Computed values

When TaMoN2 [Pmma] is calculated with PBEsol, the cell parameter a is 5.733 angstrom, the b-axis lattice constant is 2.888 angstrom, the unit-cell parameter c is 4.926 angstrom, the density ρ is 12.41 g/cm^3 and the mean nearest-neighbour distance is 2.188 angstrom.
When PdAuNiSn [P3m1] is calculated with HSE06, the calculated bandgap is 0.00 eV.
We ran r2SCAN+D3(BJ)-ATM on orthorhombic lanthanum scandate (+1.2% uniaxial strain along [010]) and found that its strain energy Es is 1.228 meV per atom and its uniaxial stress σ (positive in tension) is 2.443 GPa.
We ran BEEF-vdW on LaMn2O6 [P-31m] and found that its volume per atom is 12.5 Å3/atom.
We ran SG4 on GeB [Iba2] (on the lattice of GeC) and found that its density of states within about 0.2 eV of the Fermi energy is 0.300 states/eV per atom.
When Sr2Ca2Bi2S [I4/mmm] is calculated with rev-vdW-DF2, the lowest optical-branch frequency at the BZ center (negative for an imaginary mode) is 49.21 1/cm.
When TaRu3Ge2 [P4/mmm] (+0.8% uniaxial strain along [001]) is calculated with PBEsol, the lowest optical-branch frequency at the BZ center (negative for an imaginary mode) is 83.51 1/cm.
We ran PBEsol on Sc2NbSiO7 [Cm] (remark: doubtful: a missing or small moment may come from starting with too little spin, or none) and found that its density of states within about 0.4 eV of the Fermi energy is 0.358 states/eV per atom.
When CaTeO4 (calcium tellurate) [P2/c] (on the lattice of CaWO4) is calculated with GW (G₀W₀@HSE06), the calculated bandgap is 5.28 eV.
When Na2YScSe2S2 [P2/m] is calculated with LDA, the ΔEf is -1.81 eV per atom.
We ran LDA on GaInAsSb [P3m1] (+1.5% biaxial strain in the (11-20) plane) and found that its volume per atom is 28.4 Å3/atom.
We ran N12 on In4GaP3As2 [R3m] and found that its volume per atom is 25.1 Å3/atom.
When MgCd2SeTe2 [Cm] is calculated with GW (G₀W₀@r2SCAN), the calculated Eg (direct) is 2.202 eV.
When BaRa3Pd2O6 [C2] is calculated with PET-MAD-S 1.6 (machine-learned potential) (remark: doubtful: the cell and its end members may not have kept one structure), the alloy formation enthalpy from the Immm parent compounds Ra2PdO3 and Ba2PdO3 is -14.95 meV per atom.
We ran BLYP on Y4ZnSi3 [P4/mmm] and found that its ΔEf is -0.40 eV per atom.
We ran PBEsol on NbRuIrCo [Pmmm] (+1.6% biaxial strain in the (001) plane, other dimensions held) (remark: without LO-TO splitting) and found that its top zone-centre optical mode is 191 1/cm.
We ran PBEsol on W2N [P63/mmc] (+1.6% biaxial strain in the (0001) plane) and found that its lowest optical-branch frequency at the BZ center (negative for an imaginary mode) is 38.30 1/cm.
When Zr4Nb4Al3Ga [Amm2] is calculated with PBEsol, the density of states within about 0.4 eV of the Fermi energy is 0.810 states/eV per atom and the ω_max(Γ) of the simulation cell is 337.5 1/cm.
When RuCoGa2 [P4/mmm] (on the lattice of RuPtGa2) is calculated with PBEsol, the Drude plasma frequency for light polarized along c is 4.801 eV, the bulk resistivity × MFP, directional mean is 10.89 10⁻¹⁶ Ω m², the ρλ figure of merit for basal-plane transport is 10.51 10⁻¹⁶ Ω m² and the ρ × λ parallel to the c axis is 11.76 10⁻¹⁶ Ω m².
We ran PBEsol on RbK2NaBr4 [P2/m] and found that its static dielectric constant κ is 7.2.
When SnPSe [Immm] is calculated with PBEsol, the volume per atom is 24.4 Å3/atom.
When LiZnGe [F-43m] is calculated with rev-vdW-DF2, the calculated bandgap is 0.00 eV.
When CsRb2Na3P2 [R-3m] is calculated with HSE06, the density ρ is 2.480 g/cm^3, the mean nearest-neighbour distance is 3.069 angstrom, the cell parameter a is 6.455 angstrom, the unit-cell parameter c is 24.19 angstrom and the ⟨d⟩ from the P site to its 3 NNs is 2.764 angstrom.
When Ni4Ga4SiGe [C2/m] is calculated with HSE06, the volume per atom is 13.4 Å3/atom.
We ran HSE06 on AgSc4Zr [P4/mmm] and found that its calculated bandgap is 0.00 eV.
We ran r2SCAN on V3C2N [Immm] (+1.5% biaxial strain in the (001) plane, other dimensions held) (remark: without LO-TO splitting) and found that its top zone-centre optical mode is 673 1/cm.
When WTa2Mo3 [Cmm2] is calculated with HSE12s, the volume per atom is 16.2 Å3/atom.
We ran HSE06 on Li2B [R-3m] (on the lattice of Mg2B) and found that its density of states within about 0.2 eV of the Fermi energy is 0.236 states/eV per atom.
We ran PBEsol on Mg2Zn4S2TeSe3 [C2] and found that its static dielectric constant κ is 9.3.
We ran HSE06 on Y2AgO2 [I4/mmm] and found that its volume per atom is 18.3 Å3/atom.
As measured, Sr2GaNbO6 (I4/m) has a band gap of 3.8 eV (powder, diffuse reflectance). We ran HSE06 on Sr2GaNbO6 [I4/m] and found that its calculated Eg (direct) is 5.048 eV.
We ran HSE06 on SiGe3O8 [P-4] (+2.4% biaxial strain in the (001) plane, other dimensions held) and found that its calculated bandgap is 6.08 eV.